First-principles data

Calculations on Al substituting for Sn (site 5 of 6) in Sn6Ge3Si5 in P1 (1 in 12) with DFT-r2SCAN yield a substitution energy of 0.01 eV. Calculations on the (110) surface of TaNb in Pm-3m (11.6 Å film) with DFT-PBEsol yield an average distance from each atom to its closest neighbor of 2.776 Å, a film thickness measured between the outermost atomic centers of 9.117 Å and a separation of the closest pair of atoms of 2.746 Å. Calculations on a selenium substitutional on arsenic in chalcopyrite zinc germanium arsenide (1 out of 16) with MACE-MPA-0 (machine-learned potential) yield a substitution energy of -0.14 eV. With DFT-PBEsol, we obtain for TiSn2SiO8 in P3m1, no. 156 an atomic volume of 24.4 Å^3/atom. Calculations on a titanium monosilicide(100) slab in Cmmm, no. 65 (thickness t = 7.2 Å) with DFT (LDA) yield a vacuum work function of 4.14 eV. Calculations on a nanosheet of orthorhombic germanium monosulfide (thickness 1 layer) with rev-vdW-DF2 (remark: doubtful) yield a b lattice parameter of 4.320 Å. Calculations on KScHfSnO6 in Pm with PW91 (remark: doubtful: the cell and its end members may not have kept one structure) yield an energy relative to the composition-weighted average of KScSn2O6 and KScHf2O6 in their Pmm2 forms of -2.762 meV atom⁻¹. Calculations on In4As2PSb in P-42m, no. 111 with DFT-PBEsol yield a theoretical band gap E_g of 0.00 eV. As measured, BaTe (cubic, Fm-3m) has an electron affinity of 1.43 eV (298 K). Calculations on a rock-salt barium telluride(110) slab (thickness t = 12.5 Å) with revPBE+D3(BJ) yield an E_vac − E_CBM of 2.42 eV. With PBE+D3(BJ), we obtain for a sheet of BiVSe4 in P2/m (1 layer) a thickness excluding van der Waals radii of 3.234 Å, a lattice parameter a of 3.544 Å and a b lattice parameter of 6.898 Å. With r²SCAN+D3(BJ), we obtain for Hf3SSe5 in Cm, no. 8 an atomic volume of 24.8 Å^3/atom. Calculations on AlYO3 in P3m1 with DFT-PBE yield a lattice parameter a of 3.328 Å and a c-axis length of 6.612 Å. Calculations on a neutral missing arsenic atom in NaCl-type scandium arsenide (32 atoms per supercell) with DFT-PBE yield a N(E) within ~0.4 eV of E_F of 0.263 states/eV per atom. Experimentally, Te (P3121) has a work function of 4.95 eV. With DFT-PBEsol, we obtain for a t-tellurium(10-11) slab (thickness t = 5.3 Å) a vacuum work function of 5.06 eV. Calculations on TaNbV4N6 in Amm2, no. 38 with DFT-r2SCAN yield a ΔH_f of -1.27 eV atom⁻¹. Calculations on AgPAsI in Pmm2, no. 25 with DFT (LDA) yield a N(E) within ~0.2 eV of E_F of 0.371 states/eV per atom and an average band velocity magnitude at E_F of 6.981 10⁵ m/s. With DFT-PBEsol, we obtain for the (11-20) surface of HfNb2 in P-3m1 (4.7 Å film) a surface energy γ of 2.04 J m-2. With DFT-PBE, we obtain for a Nb3Te4(0001) slab in P6_3/m, no. 176 (thickness t = 7.3 Å) a vacuum work function of 4.42 eV. Calculations on a tin substitutional on gallium in GaAl in R-3m, no. 166 (dopant: Sn, 6.25%) with vdW-DF-cx (remark: doubtful: the k-mesh, or the interpolation on it, may be too coarse) yield a N(E) within ~0.4 eV of E_F of 0.405 states/eV per atom. Calculations on a nanosheet of 1T-tin(IV) sulfide (4 monolayers) with PBE+D3(BJ) yield a cleavage energy of 0.33 J m-2. With HSE03, we obtain for a Cd2HgS2Te(11-20) slab in P3m1, no. 156 (thickness t = 8.6 Å) a theoretical band gap E_g of 1.73 eV. With r²SCAN+D3(BJ), we obtain for a nanosheet of ZrSn3Se8 in P-3m1, no. 164 (2 monolayers) an average distance from each atom to its closest neighbor of 2.698 Å, a thickness excluding van der Waals radii of 9.400 Å and an avg. interlayer spacing of 6.231 Å. Calculations on an InCu3O2(0001) slab in R-3m, no. 166 (thickness t = 13.0 Å) with DFT (LDA) yield an E_vac − E_VBM of 4.55 eV. Calculations on a (110)-oriented film of lead(II) selenide (ca. 13 Å thick, outermost lead exchanged for tin) with r²SCAN+rVV10 yield an E_vac − E_VBM of 5.22 eV. Calculations on Hg4Te3Se in P-43m with PET-OMat-S+D3(BJ) (machine-learned potential) yield a bulk modulus B of 39 GPa. Calculations on Mg substituting for Al (site 1 of 2) in ScGaAl2N4 in P3m1 (1 in 8) with DFT-PBEsol yield a theoretical largest spacing between adjacent energy levels near the Fermi level of 2.980 eV and a theoretical gap between the highest occupied and lowest unoccupied levels of 0.000 eV. Calculations on neutral carbon in an interstitial position in R8 germanium (32-atom supercell, elemental reference states) with rev-vdW-DF2 (remark: doubtful: it includes the strain energy of another functional's geometry) yield a formation enthalpy of 2.70 eV. With r²SCAN+rVV10, we obtain for a ZrNbN2(11-20) slab in P-6m2, no. 187 (thickness t = 4.6 Å) a N(E) within ~0.2 eV of E_F of 0.721 states/eV per atom. Calculations on ZnCd2Hg3Te6 in P1 with MACE-MPA-0 (machine-learned potential) yield a G_Hill of 13.82 GPa, a VRH Young's modulus of 36.67 GPa, a maximum phonon frequency at Γ (simulation cell) of 151.6 1/cm, an energy relative to the composition-weighted average of ZnHgTe2 and CdHgTe2 in their Cm forms of 1.054 meV atom⁻¹, a ν (Hill average) of 0.327 and a longitudinal acoustic velocity (polycrystalline average) of 2.885 km/s. Calculations on an indium substitutional on titanium in thorium titanate in C2/c, no. 15 (dopant: In, 12.5%) with DFT-r2SCAN (remark: doubtful: the cells may differ in a second way, such as a distortion that only some of them made, so their differences needn't come from the stated change) yield a largest local magnetic moment (spin contribution) of 0.203 μB. With mBJ, we obtain for a nickel substitutional on zinc (site 1 of 3) in Mg3Zn5O8 in Amm2, no. 38 (dopant: Ni, 20%) a theoretical largest spacing between adjacent energy levels near the Fermi level of 1.908 eV and a theoretical gap between the highest occupied and lowest unoccupied levels of 1.908 eV. Calculations on a neutral Sb vacancy (next to 3 S and 3 Te) in a sheet of SnSb2S2Te2 (under -0.5% of biaxial strain in its plane, 28-atom cell) with DFT-PBEsol (remark: doubtful) yield a vacuum work function of 5.15 eV.